Computed values

## Sc2Te3 (Fddd, No. 70), under biaxial strain of +1% in the (100) plane
vdW-DF2 results
atomic volume: 33.3 Å^3/atom
observed: unstrained Sc2Te3 (Fddd): volume = 29.41 Å³/atom (298 K, diffraction)

## NaBiZr2O6 (C2/m, No. 12)
MACE-MPA-0 (machine-learned potential) results
atomic volume: 17.8 Å^3/atom

## Hg3BiI3 (Pm, No. 6), uniaxial strain ε = -4.5% along [010]
WC results
atomic volume: 38.5 Å^3/atom

## CoAgInBi (Pmn21, No. 31)
LDA results
atomic volume: 19.5 Å^3/atom

## α-MoO3 (Pnma, No. 62)
rev-vdW-DF2 results
atomic volume: 12.8 Å^3/atom
observed: volume = 12.68 Å³/atom (293 K, diffraction)

## GaAl3P2Sb2 (Cm), +2% biaxial strain in the (001) plane
r²SCAN results
atomic volume: 25.2 Å^3/atom

## BaVO2H (P4/mmm, No. 123)
GGA-PBEsol results
atomic volume: 12.0 Å^3/atom

## AsS (F-43m, No. 216)
rev-vdW-DF2 results
atomic volume: 26.1 Å^3/atom
observed: AsS (P21/c): volume = 24.99 Å³/atom (293 K, diffraction)

## CrSbBi (C2/m, No. 12)
r2SCAN+rVV10 results
atomic volume: 23.4 Å^3/atom

## Pd7Sn3 (C2/m, No. 12), under biaxial strain of +2% in the (001) plane
HSE results
atomic volume: 16.8 Å^3/atom

## Pb2Sn3HgTe6 (C2/m, No. 12)
GGA-PBEsol results
atomic volume: 31.2 Å^3/atom

## La2FeAlO6 (P4/mmm, No. 123)
MACE-MPA-0 (machine-learned potential) results
atomic volume: 11.7 Å^3/atom

## Cu2SiSe3 (Cc, No. 9)
PET-OMat-S (machine-learned potential) results
atomic volume: 21.3 Å^3/atom

## MnRu5Ga4 (P4/mmm, No. 123)
r²SCAN results
atomic volume: 13.4 Å^3/atom

## Nd2MnReSn2 (P-4m2, No. 115), at 1.5 gigapascals
MACE-MPA-0 (machine-learned potential) results
atomic volume: 23.7 Å^3/atom

## Co2CrGaO6 (R3), +1.6% biaxial strain in the (0001) plane
GGA-PBEsol results
atomic volume: 9.1 Å^3/atom

## Nb8Re (I4/mmm, No. 139), at 16 gigapascals
r2SCAN+rVV10 results
atomic volume: 16.2 Å^3/atom

## TiMoSi2C4 (P3m1, No. 156)
mBEEF results
atomic volume: 11.6 Å^3/atom

## ZrNb3Mo3Al (R3, No. 146)
GGA-PBEsol results
atomic volume: 16.8 Å^3/atom

## Ru7Ag (Fmm2)
GGA-PBEsol results
atomic volume: 13.7 Å^3/atom

## YNi3B2 (P6/mmm, No. 191)
r²SCAN results
atomic volume: 11.0 Å^3/atom

## MgSn4S5 (I4/m, No. 87)
SOGGA results
atomic volume: 22.5 Å^3/atom

## PtPd3Ni4 (I4/mmm, No. 139)
EAM (force field) results
atomic volume: 12.9 Å^3/atom

## Fr8Pd4Bi3Sb (Imm2, No. 44)
PET-MAD-S 1.6 (machine-learned potential) results
atomic volume: 41.9 Å^3/atom

## Cs3LuF6 (Fm-3m, No. 225)
HSE results
atomic volume: 24.5 Å^3/atom

## Ga4Al4Se7S (P3m1, No. 156), under biaxial strain of +1.5% in the (0001) plane
r2SCAN+D3(BJ) results
atomic volume: 24.8 Å^3/atom

## CaTiIrAl (P4222, No. 93)
PET-OMAD-S (machine-learned potential) results
atomic volume: 16.7 Å^3/atom

## Mg3WN4 (C2/m, No. 12)
GGA-PBEsol results
atomic volume: 12.0 Å^3/atom

## CeIr3 (R-3m), -1.6% uniaxial strain along [11-20]
GGA-PBEsol results
atomic volume: 17.4 Å^3/atom
observed: unstrained CeIr3 (R-3m): volume = 17.65 Å³/atom (diffraction)

## PtGe (P-6m2)
GGA-PBEsol results
atomic volume: 18.2 Å^3/atom
observed: PtGe (Pnma): volume = 16.14 Å³/atom (diffraction)

## SiCl4 (C2/c)
rev-vdW-DF2 results
remark: doubtful: two programs disagree under rev-vdW-DF2
atomic volume: 27.5 Å^3/atom

## D022 VPt3 (I4/mmm, No. 139)
GGA-PBEsol results
atomic volume: 14.4 Å^3/atom
observed: volume = 14.58 Å³/atom (diffraction)